Computed values

formula; symmetry; case; functional; remark; result; lab value
Ge3HfSi2N8; C2; -; HSE06@PBE; -; calculated band gap 3.32 eV; -
ordered Al1.5Ga0.5O3; R3; Cd at the Ga position (Cd(Ga)), 1 of 4 replaced; PBEsol; -; "calculated widest gap near the Fermi level 4.099 eV; calculated gap between filled and empty levels 0.000 eV"; Al1.5Ga0.5O3 (alloy, R-3c): band gap 7.88 eV (film, XPS energy-loss onset)
Ga2AlN2P; P3m1; Ge at the Ga position (Ge(Ga)) (next to 4 N), x_Ge = 25%; PBE; -; density of states within about 0.4 eV of the Fermi level 0.121 states/eV per atom; -
C54-TiSi2; -; (001)-oriented surface, 8.5 Å thick layer; PBEsol; -; surface energy 2.14 J/m2; -
K3Cl2Br; Immm; -; PBE; -; energy of formation -1.95 eV/atom; -
Cs2NaScI6; Fm-3m; (110) surface, 16.8 Å film; PBEsol; -; surface energy 0.12 J/m2; -
MoCo2; Fd-3m; -; PBEsol; -; lattice constant a 6.527 Å; -
Sn2SSe; Pmn21; (100) surface, 6.2 Å film; HSE06; -; calculated band gap 1.22 eV; -
CoSnO3; R-3; -; MACE-MPA-0 (machine-learned potential); -; volume 11.9 Å³/atom; -
YPbPS; P4/mmm; -; PBE; -; volume 24.6 Å³/atom; -
4H-SiC; -; (10-10)-oriented surface, H-terminated 10.7 Å slab; PBEsol; -; ionization energy 4.85 eV; -
Al3In3Ga2N8; Cm; -; revPBE+D3(BJ); doubtful: it includes the strain energy of another functional's geometry; energy of formation -0.54 eV/atom; -
In5PAs3Sb; Cm; neutral As vacancy (site 2 of 3), 30-atom cell; PBE0; doubtful; net spin moment of the cell 1 μB; -
alpha-quartz SiO2; P3_221; (0001)-oriented surface, 9.1 Å thick layer; PBE; doubtful: it includes the strain energy of another functional's geometry; surface energy 2.22 J/m2; SiO2 (quartz, P3121): mean surface energy 0.78 J/m² (powder)
MgZnBr4; C2/m; sheet, 2 layers; PBEsol+D3(BJ); -; calculated smallest direct gap 3.458 eV; -
In4AlGaP4As2; C222; -; PBE; -; volume 25.4 Å³/atom; -
ordered AlP0.25As0.5Sb0.25; Cmmm; -; r2SCAN; -; "density 4.506 g/cm³; mean distance to the nearest neighbour 2.597 Å; lattice constant a 7.686 Å; lattice constant b 10.66 Å; lattice constant c 3.692 Å; mean distance from Al to its 6 nearest neighbours 2.668 Å"; -
Ba3W2O9; R-3c; Sr substituting for Ba, 1 in 6; LDA; -; "lattice constant a 9.968 Å; lattice constant c 13.64 Å; mean distance from the doped site to its 12 nearest neighbours 2.839 Å; change in volume per atom -1.582 %"; -
WGeSi; I4mm; Nb substituting for W, 1 in 9; PBE; doubtful: it includes the strain energy of another functional's geometry; substitution energy -0.87 eV; -
MgAl; Fd-3m; -; PBEsol; -; "lattice constant a 8.486 Å; density 2.230 g/cm³; mean distance to the nearest neighbour 3.000 Å; shortest distance between two atoms 3.000 Å"; -
hexagonal CdS; -; -; PBEsol; -; "calculated widest gap near the Fermi level 1.037 eV; calculated gap between filled and empty levels 1.037 eV"; band gap 2.42 eV (hexagonal)
Ti2NbCN2; Amm2; neutral N-on-C antisite (N(C)) (next to 2 Nb and 4 Ti), relative to the pure elements, supercell of 24 atoms; r2SCAN; -; defect formation energy -1.43 eV; -
ordered Sc0.8In0.2N; C2/m; (100)-oriented surface, 4.6 Å thick layer; PBEsol; -; "mean distance to the nearest neighbour 1.999 Å; distance between the film's outermost nuclei 3.231 Å; shortest distance between two atoms 1.963 Å"; -
stannite Cu2CdSnS4; I-42m; P at the S position (P(S)), 1 of 16 replaced; r2SCAN+SOC; doubtful: it includes the strain energy of another functional's geometry; substitution energy 1.27 eV; -
monoclinic CoGe; C2/m; (100)-oriented surface, 5.7 Å thick layer; PBEsol; -; work function 4.53 eV; -
Mn2CdSi; P4/mmm; -; RPBE; doubtful: it includes the strain energy of another functional's geometry; energy of formation 0.02 eV/atom; -
In; I4/mmm; (001)-oriented surface, 4.6 Å thick layer; PBEsol; doubtful; density of states within about 0.2 eV of the Fermi level 0.810 states/eV per atom; -
Nb6BC3; Amm2; -; PBEsol; -; "density of states within about 0.4 eV of the Fermi level 0.400 states/eV per atom; energy of mixing from Nb3B2 and Nb3C2 in the P4/mbm structure 14.60 meV/atom"; -
Sn3S2Se4; R3; 2D slab, number of layers: 2; r2SCAN; doubtful; electron affinity 5.43 eV; -
ordered Sn0.5Si0.5O2; C222_1; -; PW91; doubtful: it includes the strain energy of another functional's geometry; energy of formation -1.86 eV/atom; -
ordered In0.4Al0.6Sb; Cm; neutral Al-on-Sb antisite (Al(Sb)) (site 5 of 5), calculated in a cell of 30 atoms; PBE; -; "mean outward shift of the defect site's first shell of neighbours -0.138 Å; largest shift of a host atom 0.250 Å"; -
Si8C7Ge; Pm; -; PBE; -; "lattice constant a 5.560 Å; lattice constant b 3.151 Å; lattice constant c 10.57 Å"; -